Simulation summary

[r2SCAN+D3(BJ)] LiBiOSe [P4/nmm] (remark: doubtful): hole mass (harmonic mean over directions) = 0.779 m_e
[DFT (r2SCAN)] Cu₂ZnSnS₄ [I-4], +3.6% biaxial strain parallel to (001), zero out-of-plane strain: energy relative to the unstrained cell = 24.50 meV/atom, mean in-plane stress, positive in tension = 5.049 GPa
[DFT-PBEsol] Ti3Pt3Pb2Si [P3m1]: elastic constant C13 = 106.4 GPa, elastic constant C33 = 221.5 GPa, elastic constant C44 = 51.83 GPa, Poisson's ratio (Hill average) = 0.336, longitudinal speed of sound in a polycrystal = 4.392 km/s, transverse speed of sound in a polycrystal = 2.181 km/s
[DFT-PBEsol] Hf₃MoC₄ [Cmmm]: elastic Debye temperature = 592.1 K
[HSE06+BSE] CsK₂Cl₃ [P-3m1]: refractive index at 589 nm with excitons = 1.714
[DFT-PBEsol] LiCdInSe₃ [Cm]: hole mass (harmonic mean over directions) = 0.364 m_e, shear modulus (Hill average) = 13.54 GPa, Young's modulus (Hill average) = 36.22 GPa, Poisson's ratio (Hill average) = 0.337, longitudinal speed of sound in a polycrystal = 3.348 km/s
[BEEF-vdW] Ta [Im-3m], +2% uniaxial strain along [001]: volume = 18.4 Å³ per atom [measured: unstrained Ta (Im-3m): volume = 18.06 Å³/atom (diffraction)]
[vdW-DF3-opt1] ScNiSn [F-43m]: density of states within about 0.2 eV of the Fermi level = 1.059 states/eV per atom, mean Fermi velocity = 2.842 10⁵ m/s
[TM] Hf₂TiZrN₄ [P2/m]: density of states within about 0.2 eV of the Fermi level = 0.362 states/eV per atom
[hybrid DFT (HSE06)] Hg₂InAlI₄ [P1]: theoretical smallest direct gap = 2.912 eV
[PET-OMat-S (machine-learned potential)] LiHfIrSi [F-43m]: shear modulus (Hill average) = 76.40 GPa, Young's modulus (Hill average) = 198.2 GPa, elastic constant C11 = 233.3 GPa, elastic constant C12 = 127.6 GPa, elastic constant C44 = 97.83 GPa, Poisson's ratio (Hill average) = 0.297
[r2SCAN+rVV10] Cs₂NaLiMn₂Te₄ [C222] (remark: not the ground state; doubtful): mean electron mass = 1.13 electron masses